{"formula": "ScBO", "sg": "R3̄m", "xc": "r²SCAN+rVV10", "total magnetic moment per atom [μB/atom]": 0.00}
{"formula": "Nb₃Sb₂Te₅", "sg": "I4̄3m", "case": "hydrogen in an interstitial position", "xc": "r²SCAN+rVV10, against HSE06's band edges", "donor level below the CBM [eV]": 0.21, "acceptor level position above E_v [eV]": 1.06, "deepest defect level measured from the nearest band edge [eV]": 0.21}
{"formula": "Al₄Zn₅S₁₁", "sg": "P1", "xc": "r2SCAN", "shear modulus [GPa]": 32, "Young's modulus E [GPa]": 80}
{"formula": "Fe₂TeO₆", "sg": "P4₂/mnm", "xc": "r2SCAN", "mass density [g/cc]": 5.75, "ΔE vs. competing phases [meV/atom]": -74, "cohesive energy E_c [eV/atom]": 4.61}
{"formula": "Y₂LiAsO₆", "sg": "P2₁/c", "xc": "r2SCAN", "shear modulus [GPa]": 81, "Young's modulus E [GPa]": 205}
{"formula": "CsZnScTe3", "sg": "Cmcm", "xc": "the study of doping limits (r²SCAN, against HSE06's band edges)", "E_F − E_V at the p-type doping limit [eV]": -0.49, "n-type doping limit below the conduction band minimum [eV]": 0.26}
{"formula": "CuRb₂AsSe₄(130) surface", "sg": "I4̄", "xc": "r2SCAN", "remark": "perhaps lowered by a distortion", "surface energy γ [J/m2]": 0.30}
{"formula": "SnCd₃Li₂P₄", "sg": "I4̄2m", "xc": "DD-r²SCANH with spin-orbit coupling", "excess of the smallest direct bandgap over the fundamental bandgap at the DD-r2SCANH level [eV]": 0.00}
{"formula": "Li₂S", "sg": "P4₂/mnm", "xc": "r2SCAN", "cell volume per atom [Å^3/atom]": 18.1, "experiment": "Li2S (Fm-3m): volume 15.62 Å³/atom (diffraction)"}
{"formula": "Co2Ga4O9", "sg": "C2/m", "xc": "r²SCAN+U", "cell volume per atom [Å^3/atom]": 10.0}
{"formula": "MgAg3", "sg": "I4/mmm", "case": "(111) surface", "xc": "r2SCAN", "electron work function [eV]": 4.10}
{"formula": "Al₄KO₂N₃", "sg": "P4̄m2", "xc": "HSE06", "calculated band gap [eV]": 5.15}